Computed values

With LDA, we obtain for Cu3PAs (Pmm2) a density of states within about 0.2 eV of the Fermi energy of 0.485 states/eV per atom. With MACE-MPA-0 (machine-learned potential), we obtain for Pb₅C₄Ge (#160) (remark: doubtful: it includes the strain energy of another functional's geometry) an enthalpy of formation of 1.24 eV atom⁻¹. With PBEsol, we obtain for CdMnO2 (R-3m) (+2.4% biaxial strain in the (0001) plane) (remark: doubtful) a density of states within about 0.2 eV of the Fermi energy of 0.146 states/eV per atom and a spin polarisation of the electronic states near the Fermi level of 85.04 %. Calculations on lutetium monoselenide (LuSe) (#186) with LDA yield an electronic DOS g(EF) of 1.416 states/eV per atom, an average electron speed at the Fermi level of 2.550 10⁵ m/s and a ΔE relative to the B1 phase of 577.0 meV/atom. Calculations on orthorhombic nickel germanide (#62) (under biaxial strain of +1.5% in the (001) plane) with PBE yield a longest Ni–neighbour distance in the first coordination sphere of 2.827 angstrom and a strain perpendicular to the (001) plane of -1.668 %. Calculations on AlLuO₃ (aluminum lutetium oxide) (#156) with MACE-MPA-0 (machine-learned potential) yield an atomic volume of 12.4 Å3/atom. With PBE, we obtain for wurtzite cadmium sulfide (#186) (under biaxial strain of +0.75% in the (0001) plane) (remark: doubtful) a static dielectric constant κ of 10.3. In the lab, unstrained CdS (P63mc) shows a static permittivity of 8.9 (300 K). Calculations on NiPt intermetallic (#166) with PBE yield a density of states within about 0.2 eV of the Fermi energy of 1.471 states/eV per atom, an average electron speed at the Fermi level of 3.256 10⁵ m/s, a spin polarisation of the electronic states near the Fermi level of -66.07 % and a maximum site-projected spin moment of 0.778 Bohr magnetons. Experiment gives Ni0.5Pt0.5 (alloy, Fm-3m) an ordered moment of 0.28 μB (for Ni, magnetic diffuse neutron scattering). Calculations on InGaS₂ (indium gallium sulfide) (#187) with GW (G₀W₀@PBE) yield a calculated energy gap of 1.93 eV. With r2SCAN, we obtain for TiZr₂Ta₅Si₄ (titanium zirconium tantalum silicide) (#35) (-3% [010] uniaxial strain) a longest Si–neighbour distance in the first coordination sphere of 2.684 angstrom and an average strain perpendicular to the loading direction of 0.754 %. With PBEsol, we obtain for YSc2InN4 (Cmme) an E − E(I-4m2 ordering) of -6.424 meV/atom. With vdW-DF-C09, we obtain for AuAlTeSe (#25) (at 8 GPa) an atomic volume of 21.1 Å3/atom.